DFT results

compound & symmetry & system & theory & remark & result & measured \\
\hline
C10H8I2N2Pt & C2/c & at 1.5 GPa & r²SCAN+D3(BJ) & doubtful & harmonic mean of the directional hole effective masses 2.319 m₀ & - \\
B2 AuTi & - & - & DFT-PBEsol & - & average volume per atom 16.8 Å³ per atom & volume 17.23 Å³/atom (diffraction) \\
NbTaSr2N2O4 & P4bm, no. 100 & - & DFT-PBEsol & - & average volume per atom 13.0 Å³ per atom & - \\
C15Bi2O15W3 & P-1, no. 2 & - & rVV10 & - & lowest Γ-point phonon frequency excluding acoustic modes (imaginary reported as negative) 16.21 cm⁻¹ & - \\
Sn5Ge10Pb & P3m1, no. 156 & +1% (0001) biaxial strain & DFT-r2SCAN & - & strain along the (0001) plane normal -0.452 % & - \\
GeSi5 & P-3m1, no. 164 & -2% strain applied along the [0001] axis & DFT-PBEsol & - & ΔE vs. the undeformed cell 4.477 meV/atom; uniaxial tensile stress (negative in compression) -3.476 GPa & - \\
Ru2BaGe2 & Fddd, no. 70 & +3% (010) biaxial strain, out-of-plane dimension fixed & PBEsol+DMFT & - & largest screened d-shell local moment in the paramagnetic phase 0.042 Bohr magnetons; instantaneous d-shell moment (maximum over sites) 1.445 Bohr magnetons; mass enhancement factor 1.141 & - \\
NpSO5 & - & 2D sheet & DFT-r2SCAN & - & largest on-site spin moment 1.125 Bohr magnetons & - \\
AuCu2GaS4 & I-42m & +2% biaxial strain in the (001) plane & DFT-HSE06 & - & near-Fermi-level density of states (DOS, window half-width ≈ 0.2 eV) 0.470 states/eV per atom & - \\
Pd2MnMg & R-3m, no. 166 & - & HSE12s & - & average volume per atom 15.9 Å³ per atom & - \\
C20H10N2 & P-1, no. 2 & P = 1.5 GPa & r²SCAN+D4 & doubtful: the cell isn't fully relaxed & average volume per atom 9.1 Å³ per atom & C20H10N2 (P-1) at ambient pressure: volume 10.24 Å³/atom (100 K, diffraction) \\
21R-silicon carbide & - & uniaxial ε_[1-100] = -3%, ε_⊥ = 0 & PET-MAD-S 1.6 (machine-learned potential) & - & ΔE vs. the undeformed cell 13.68 meV/atom; uniaxial tensile stress (negative in compression) -14.43 GPa & - \\
ZnHg3S2Se2 & Cmm2, no. 35 & - & mBEEF & - & average volume per atom 26.2 Å³ per atom & - \\
Os2PuGe2 & I4/mmm, no. 139 & - & mBEEF & - & net spin moment 1.05 μ_B/atom & - \\
ZnSn2Cd2Se5 & R3m, no. 160 & - & DFT-r2SCAN & - & average volume per atom 23.7 Å³ per atom & - \\
Ti2S & P63/mmc, no. 194 & - & PET-MAD-S 1.6 (machine-learned potential) & - & second-order elastic constant C44 86.04 GPa; Poisson's ratio (Hill) 0.253; polycrystalline longitudinal sound velocity 7.131 km/s; shear sound speed (polycrystalline) 4.102 km/s; elastic Debye temperature θ_D 537.6 K & - \\